Calculated properties

* orthorhombic ZrPdSb (Pnma, orthorhombic): r²SCAN V/N 19.7 A^3/atom [experimental value: volume 19.17 Å³/atom (diffraction)]
* BaSn (Cmcm): r²SCAN V/N 40.0 A^3/atom [experimental value: volume 38.53 Å³/atom (diffraction)]
* DyCuSi (P63/mmc): r²SCAN V/N 18.4 A^3/atom [experimental value: volume 18.40 Å³/atom (diffraction)]
* LiTa2CS2 (P-3m1): r²SCAN V/N 14.3 A^3/atom
* ThAu2Zn2 (I4/mmm): PBE V/N 20.7 A^3/atom
* tetragonal Dy2NiCu2Ge5 (P4mm, tetragonal): r²SCAN V/N 17.3 A^3/atom
* monoclinic TaOAt2 (C2/m, monoclinic): HSE06+D3 V/N 27.0 A^3/atom
* cubic Y3ScH (Pm-3m, cubic): r2SCAN+rVV10 V/N 24.1 A^3/atom
* hexagonal HfAu3 (P63/mmc, hexagonal): r²SCAN V/N 18.2 A^3/atom
* orthorhombic CuSe2 (copper diselenide) (Pnnm, orthorhombic): r²SCAN V/N 19.6 A^3/atom [experimental value: volume 20.40 Å³/atom (diffraction)]
* rhombohedral BiAlO3 (R-3, rhombohedral): r2SCAN+D4 V/N 14.2 A^3/atom
* orthorhombic Er2Fe2Tl (Cmmm, orthorhombic): r²SCAN V/N 20.9 A^3/atom